formula  symmetry  case  functional  V/N [Å³ per atom]  experiment
zinc-blende Si₀.₅Ge₀.₅  -  +1.2% biaxial strain in the (110) plane  TPSSh  21.4  -
As4Se3  R-3m  -  r2SCAN+D3(BJ)  22.8  -
Cs₂O₈IBr  No. 119  -  r2SCAN  21.2  -
Zn₂MgF₆  No. 162  -  PET-MAD-S 1.6+D3(BJ) (machine-learned potential)  11.0  -
Zn₇S₄TeSe₂  No. 8  -  SevenNet-l3i5 (machine-learned potential)  22.4  -
SnAu₂Ba₂  No. 71  -  r2SCAN+SOC  30.3  -
LaPt2Si  R-3m  -  PET-OMAD-S (machine-learned potential)  20.0  -
Mg4S2SeTe  Cm  -  r2SCAN+D4+SOC  25.8  -
ZrAl₂PbO₆  No. 164  -  PBEsol  12.1  -
TaNbB4  Pmmm  1 + 1 superlattice  PBEsol  9.1  -
KLiZnO2  P3m1  -  LAK  12.8  -
Ru₂WNbTa₂  No. 65  at 5 GPa  r2SCAN+SOC  15.8  -
TiZr₂S₃H₃Br₃  No. 8  -  r2SCAN+D3(BJ)-ATM  17.4  -
h-BN-type zinc oxide  No. 194  -  LDA  11.0  ZnO (P63mc): volume = 11.90 Å³/atom (293 K, diffraction)
SnNb₅  No. 65  -  r2SCAN  18.5  -
WRh  P4/mmm  -  LDA  14.2  -